Simulation summary

| Crystal | Space group | System | Functional | Remark | Result | experiment |
|---|---|---|---|---|---|---|
| cubic Hg1 Sr1 | Pm-3m, No. 221 | cell parameters taken from CaHg | MS2 | - | density of states within about 0.2 eV of the Fermi level 0.569 states/eV per atom; mean Fermi velocity 6.911 10⁵ m/s | - |
| hcp technetium | - | - | AM05 | - | volume 13.8 Å³/atom | volume = 14.30 Å³/atom (diffraction) |
| orthorhombic Al3 In1 Ni2 | Fmm2, No. 42 | - | MACE-MPA-0 (machine-learned potential) | - | bulk modulus 96 GPa | - |
| gamma-tungsten trioxide | - | (001) plane strained biaxially by -2% | GGA-PBEsol | - | theoretical band gap 1.36 eV | unstrained WO3 (monoclinic, P21/c): band gap = 2.8 eV |
| tetragonal C2 Ti1 Zr1 | P4/mmm, No. 123 | - | revPBE | - | density of states within about 0.2 eV of the Fermi level 0.154 states/eV per atom; mean Fermi velocity 4.860 10⁵ m/s; shear modulus (Hill average) 163.6 GPa; Young's modulus (Hill average) 394.2 GPa; elastic constant C11 435.6 GPa; elastic constant C12 125.5 GPa | - |
| monoclinic Ba2 Cu5 S6 Y1 | C2/m, No. 12 | (100) plane strained biaxially by -0.75% | MACE-MPA-0 (machine-learned potential) | - | energy relative to the unstrained cell 0.810 meV/atom; mean in-plane stress, positive in tension -0.843 GPa | - |
| trigonal As2 B1 In2 N1 | P3m1, No. 156 | - | GGA-PBE | - | density 5.703 g/cm³; mean distance to the nearest neighbour 2.119 Å; lattice constant a 3.758 Å; lattice constant c 9.625 Å; mean distance from the B site to its first shell of neighbours 1.502 Å | - |
| orthorhombic Ru1 S4 Ti1 | Cmmm, No. 65 | - | GGA-PBE | - | volume 18.7 Å³/atom | - |
| trigonal Ga1 In2 S3 Se1 | P3m1, No. 156 | +4.5% uniaxial deformation along [11-20] | rev-vdW-DF2 | - | density of states within about 0.2 eV of the Fermi level 0.424 states/eV per atom; energy relative to the unstrained cell 3.768 meV/atom; uniaxial stress, positive in tension 1.178 GPa | - |
| tetragonal Ge3 Hf1 O9 Sn2 | P4mm, No. 99 | - | LDA | - | electron effective mass 0.52 m_e | - |
| hexagonal C4 Nb3 Ta1 | P-6m2, No. 187 | (0001) plane strained biaxially by +1.6% | optB86b-vdW | doubtful | density of states within about 0.2 eV of the Fermi level 0.476 states/eV per atom | - |
| monoclinic As4 Ba1 Pd4 Sr1 | C2/m, No. 12 | - | PET-OMAD-S (machine-learned potential) | - | volume 20.1 Å³/atom | - |
| Ga2TeSe | - | sheet, +0.5% biaxial strain in its plane | GGA-PBE | - | energy relative to the unstrained cell 0.264 meV/atom; mean in-plane stress, positive in tension 0.366 N/m | - |
| rhombohedral K3 O4 Rb1 Se1 | R3m, No. 160 | - | revTPSS | - | theoretical smallest direct gap 1.923 eV | - |
| cubic hafnium oxide | Fm-3m, No. 225 | under 12 GPa pressure | GGA-PBEsol | without LO-TO splitting | highest zone-center phonon 624 cm-1 | HfO2 (P21/c) at ambient pressure: highest zone-centre phonon = 773 cm⁻¹ (Raman scattering) |
| orthorhombic As2 Ga2 Hg1 | Cmmm, No. 65 | - | GGA-PBE | doubtful: it includes the strain energy of another functional's geometry | formation energy 0.10 eV/atom | - |
| hexagonal Cl2 P2 Sb1 V1 | P-6m2, No. 187 | - | PBE+D3(BJ) | - | lattice constant a 3.532 Å; lattice constant c 12.07 Å; density 3.890 g/cm³; mean distance to the nearest neighbour 2.587 Å | - |
| monoclinic C1 N2 Ti3 | C2/m, No. 12 | (001) plane strained biaxially by -3% | LDA (VWN) | - | density of states within about 0.4 eV of the Fermi level 0.331 states/eV per atom | - |
| hcp Co | P63/mmc | - | GGA-PBEsol | - | volume 10.3 Å³/atom | volume = 11.08 Å³/atom (diffraction) |
| Janus SnSSe | P3m1, No. 156 | +1.2% uniaxial deformation along [11-20] | PBE+D3 | - | energy relative to the unstrained cell 1.021 meV/atom; uniaxial stress, positive in tension 1.103 GPa | - |
| tetragonal Au1 Cu1 Hf2 Si4 | P-4m2, No. 115 | - | r²SCAN | doubtful: it includes the strain energy of another functional's geometry | formation energy -0.41 eV/atom | - |
| tetragonal O6 Sn1 Sr2 Zr1 | P4/mmm, No. 123 | - | PBE+U | doubtful | hole mass (harmonic mean over directions) 1.396 m_e | - |
| tetragonal O6 Sn1 Sr2 Ti1 | P4mm, No. 99 | - | LDA | - | formation energy -3.09 eV/atom | - |
| trigonal Nb1 S3 Te1 W1 | P3m1, No. 156 | (0001) plane strained biaxially by -3% | rev-vdW-DF2 | - | theoretical band gap 0.00 eV | - |
| monoclinic Ag2 Ni1 O7 P2 | C2/c, No. 15 | - | PBE+U | - | magnetic moment 0.17 μB/atom | - |
| Co3Ge2Se2 | R-3m | - | GGA-PBEsol | - | formation energy -0.17 eV/atom | - |
| NbHf3O8 | C222 | - | GGA-PBEsol | - | longest distance from Hf to its first shell of neighbours 2.115 Å | - |
| tetragonal H1 Sb1 Sr2 | P4/mmm, No. 123 | - | SevenNet-l3i5 (machine-learned potential) | without LO-TO splitting | highest zone-center phonon 478 cm-1 | - |
| orthorhombic Ir2 Ti3 W3 | Pmm2, No. 25 | (001) plane strained biaxially by +2.4% | GGA-PBEsol | - | theoretical band gap 0.00 eV | - |
| orthorhombic Al1 In3 N6 Sc2 | Amm2, No. 38 | +3% uniaxial deformation along [010] | revTPSS | - | hole mass (harmonic mean over directions) 0.805 m_e | - |
| Ag2CO3 | P21/m | +3.6% shear strain between [100] and [010] | GGA-PBE | - | mean distance to the nearest neighbour 1.604 Å; shortest distance from O to its first shell of neighbours 1.295 Å; longest distance from O to its first shell of neighbours 1.313 Å | - |
| orthorhombic Cr1 La1 O4 Sr1 | P2<sub>1</sub>2<sub>1</sub>2<sub>1</sub>, No. 19 | - | PBE+U | - | largest spin moment on one atom 2.870 μB | Cr1 La1 O4 Sr1 (tetragonal K2NiF4-type layered perovskite, I4/mmm): ordered moment = 2.25 μB (single crystal, for Cr, 4 K, single-crystal neutron diffraction) |